Simulation summary

When GaAlN2 (P3m1) is calculated with r2SCAN, the net spin moment is 0.0 μ_B/atom.

We ran the RPA on formation and cohesion (on r²SCAN's orbitals) on MnCu (P4/mmm, no. 123) (remark: from α-Mn) and found that its RPA-calculated E_form is -0.06 eV/atom.

We ran r²SCAN+U on Ni₇Fe₂₂O₄₀ (P2, no. 3) and found that its E_form is -1.6 eV/atom.

We ran r²SCAN+rVV10 on ZrMoO5 (P21/c) and found that its density is 4.93 g cm⁻³, its energy above the lowest-energy combination of other phases is 95 meV/atom and its atomisation energy per atom is 6.48 eV/atom.

We ran r2SCAN on SrInRuO₅ (Fmmm, no. 69) and found that its mean atomic volume is 16 A^3/atom.

We ran r2SCAN on Li₂Fe₂Os₂O₉ (P-3c1, no. 165) and found that its density is 7.12 g cm⁻³ and its atomisation energy per atom is 5.06 eV/atom.

We ran HSE06 on Cd₉Br₁₆ (R-3, no. 148) and found that its calculated lowest direct bandgap is 1.42 eV.

We ran r2SCAN on Mg₂CoRh₅B₂(311) (P4/mbm, no. 127) and found that its surface energy σ is 2.2 J/m^2.

When Sc₃Co₄Pd₂In₂Sn (Immm, no. 71) is calculated with BEEF-vdW, the E_form is -0.4 eV/atom.

When La₃LuO₆ (P2₁/c, no. 14) is calculated with r2SCAN, the density is 7.16 g cm⁻³, the energy above the lowest-energy combination of other phases is 62 meV/atom and the atomisation energy per atom is 6.99 eV/atom.

We ran r²SCAN+rVV10 on Bi₂MnSnS₆ (P2₁/c, no. 14) and found that its net spin moment is 0.0 μ_B/atom.

Experimentally, FeCl2 (hexagonal, R-3m) has a density of 3.16 g/cm³ (298 K). When iron(II) chloride (I-42d, no. 122) is calculated with r²SCAN+U+rVV10, the density is 2.79 g cm⁻³.

When FeRhO₃ (P6₃/mmc, no. 194) is calculated with r²SCAN+U, the energy gain of the lowest magnetic state found (collinear or noncollinear) over the trial's own order is 17.7 meV per magnetic atom, the energy gain of noncollinear order at fixed geometry is 22.7 meV per magnetic atom, the ∠(S_i, S_j) for the closest spins that are neither parallel nor antiparallel is 120 degrees, the noncollinear (NCL) energy gain ΔE vs. the lowest collinear (CL) state is 17.7 meV per magnetic atom, the energy gain of noncoplanar order over the lowest coplanar or collinear state is 0.0 meV per magnetic atom and the stabilisation of the most favourable collinear or non-collinear magnetic structure with respect to FM is 281 meV per magnetic atom.

Experimentally, PdCu (Pm-3m) has a volume of 13.34 Å³/atom (diffraction). When CsCl-type PdCu is calculated with OFR2, the mean atomic volume is 13 A^3/atom.

We ran r2SCAN on TiVPd₂Si₂(100) (P2₁/m, no. 11) and found that its work function Φ is 3.7 eV.

When HfFe(150) (Cmcm, no. 63) is calculated with r2SCAN, the work function Φ is 3.8 eV.